* Y2Zn5Si (yttrium zinc silicide) [P2_1/m], O_{i}× center, 32 atoms/cell: N12 density of states within about 0.4 eV of the Fermi level 0.362 states/eV per atom
* SrCo2Al9 [P6/mmm], Fe substituting for Co, 1 in 4: PBEsol+DMFT largest lasting moment of a d shell in the paramagnet 0.189 μB, largest instantaneous moment of a d shell 1.591 μB
* Ca2Ga3Al, (010) film, about 9 Å thick (on the ordered crystal's own axes), with Zn for the outermost Al: hybrid DFT (HSE06) (remark: doubtful: this k-mesh is coarse for a metal) work function 3.80 eV
* MgSc5Pt4 [P4/mmm], (101) surface, 9.8 Å film: mBEEF density of states within about 0.2 eV of the Fermi level 0.751 states/eV per atom
* intermetallic Sc3Pd2 [R-3], Lu_{Sc} center (10-fold site), substitution level 1/18: DFT (r2SCAN) lattice constant a 8.264 Å, lattice constant c 15.34 Å, mean distance from the doped site to its 10 nearest neighbours 3.057 Å, change in volume per atom 0.731 %
* (11-20)-oriented InGa2B2Sb5 surface [R3m], film 4.1 angstroms in thickness: optPBE-vdW ionization energy 5.16 eV
* tetradymite-type Sb2SeTe2 [R-3m], Hg substituting for Sb, 1 in 14: HSE06+D3(BJ) (remark: doubtful: the k-mesh, or the interpolation on it, may be too coarse) computed widest gap near the Fermi level 0.491 eV; vs observed: undoped Sb2SeTe2 (R-3m): band gap 0.34 eV (296 K, optical transmission)
* L21 TaCo2Al, As_{Co} center, substitution level 1/16: DFT (r2SCAN) lattice constant a 5.960 Å, mean distance from the doped site to its 8 nearest neighbours 2.660 Å, change in volume per atom 1.978 %
* CdZn4SSe4 [I-4m2], neutral S interstitial, 30-atom cell: hybrid DFT (HSE06) computed widest gap near the Fermi level 2.008 eV, computed gap between filled and empty levels 2.008 eV
* HfZrS3Se [C2/m], sheet, 1 layer: DFT-LDA ionization energy 6.21 eV
* CaLaCo4P4 [P4/mmm]: PBEsol+DMFT computed band gap 0.00 eV
* La3NbO7 [C2221], Sr substituting for La (6-fold site), 16.7% Sr: DFT (r2SCAN) net spin moment of the cell 1 μB, largest spin moment on one atom 0.186 μB
* (001)-oriented intermetallic ZrBi surface [P2_13], film 11.5 angstroms in thickness: DFT (r2SCAN) work function 3.98 eV
* CsB3H8 [Cmcm], H_{i}× center, 72-site supercell, all Δμ = 0 relative to the elemental phases: SevenNet-0+D3(BJ) (machine-learned potential) defect formation energy 0.38 eV
* CaZrP2O8 [C2/m]: DFT (r2SCAN) shear modulus (Hill average) 47.71 GPa, Young's modulus (Hill average) 117.0 GPa, Poisson's ratio (Hill average) 0.226, longitudinal speed of sound in a polycrystal 6.318 km/s, transverse speed of sound in a polycrystal 3.758 km/s, elastic Debye temperature 524.7 K
* Zn2SnO4 (zinc tin oxide) [Cmmm]: DFT (r2SCAN) computed widest gap near the Fermi level 1.278 eV, computed gap between filled and empty levels 1.278 eV
* intermetallic Fe2Co5Ni5 [C2/m]: DFT (PBEsol) density of states within about 0.4 eV of the Fermi level 1.057 states/eV per atom, spin polarisation near the Fermi level -55.35 %, largest spin moment on one atom 2.647 μB
* rocksalt CdS, Sb_{Cd} center, with 6.25% antimony: hybrid DFT (HSE06) computed widest gap near the Fermi level 0.524 eV, computed gap between filled and empty levels 0.000 eV; vs observed: undoped CdS (P63mc): band gap 2.58 eV (at 1.3 K)
* intermetallic Sr2Ir, film, in (110) orientation,, around 8 angstroms thick, outermost iridium swapped out for cobalt: hybrid DFT (HSE06) density of states within about 0.2 eV of the Fermi level 0.404 states/eV per atom, spin polarisation near the Fermi level 8.92 %, largest spin moment on one atom 2.087 μB
* Ti3Ir2Pt [P4/mmm]: DFT (r2SCAN) lattice constant a 2.889 Å, lattice constant c 10.82 Å, density 13.30 g/cm³, mean distance to the nearest neighbour 2.707 Å, shortest distance between two atoms 2.687 Å
* Be2CdZn2Se5 (beryllium cadmium zinc selenide) [R3m], V_{Se}× center (next to 4 Zn), 40 atoms/cell: hybrid DFT (HSE06) mean outward shift of the defect site's first shell of neighbours -0.297 Å, largest shift of a host atom 0.698 Å
* Ga2Al3BN6 [R3], Ge_{Ga} center (site 2 of 2), substitution level 1/8: MACE-MPA-0 (machine-learned potential) substitution energy 1.23 eV
* V2Se3 [Cm]: DFT (r2SCAN) volume 19.0 Å³/atom
* stannite Cu2ZnGeS4, Ga_{Ge} center, substitution level 1/5: r2SCAN+rVV10 substitution energy -0.91 eV